Simulation summary

Calculations on orthorhombic KC₂PO₄N₄H₆ (Fdd2) with r²SCAN yield a r2SCAN electronic dielectric constant of 2.50.
Calculations on MgAlVO4 (Imma) with HSE yield a theoretical direct band gap of 2.90 eV.
With r2SCAN+U+rVV10, we obtain for orthorhombic MoSiO₅ (P2₁2₁2₁) a B0 of 56 GPa.
Calculations on MgFe5V6O24 (P1) with r2SCAN+U (remark: the magnetic order is undecided) yield a magnetization M of 0.00 μB per atom.
Calculations on the (10-11) surface of PdSn4 (P3121) with r²SCAN yield an electron work function of 4.28 eV.
With HSE, we obtain for cubic ordered HgSe₀.₂₅S₀.₇₅ (P4̄3m) a theoretical direct band gap of 0.19 eV, a bandgap calculated with spin–orbit coupling (SOC) of 0.16 eV, a mass density of 7.56 g/cm3 and an energy above the lowest-energy combination of other phases of 4 meV per atom.
With r2SCAN+U+rVV10, we obtain for SrCaCuO2I2 (Cmcm) an E_form of -2.00 eV/atom.
With r²SCAN, we obtain for orthorhombic HfTaMo₂C₄ (Pnnm) a magnetization M of 0.00 μB per atom.
With r²SCAN, we obtain for chalcopyrite copper indium sulfide (I4̄2d) an E_form of -0.65 eV/atom. Measurements on CuInS2 (I-42d) find a formation enthalpy of -0.5744 eV/atom.
With r²SCAN, we obtain for the (021) facet of monoclinic CuGa₂O₂(PO₄) (C2/c) a γ_surf of 0.61 J/m2.
Calculations on triclinic (N₂O)(SO₂F₂)₃ (103̄) (P1) with r2SCAN+rVV10 yield a γ_surf of 0.12 J/m2.
Calculations on cubic Sc₄Hf₃ZrFe₁₆ (P4̄3m) with r²SCAN yield a mass density of 8.09 g/cm3, an energy above the lowest-energy combination of other phases of 0 meV per atom, an energy of cohesion of 5.03 eV/atom and a Fermi-level density of states of 0.35 per eV per atom.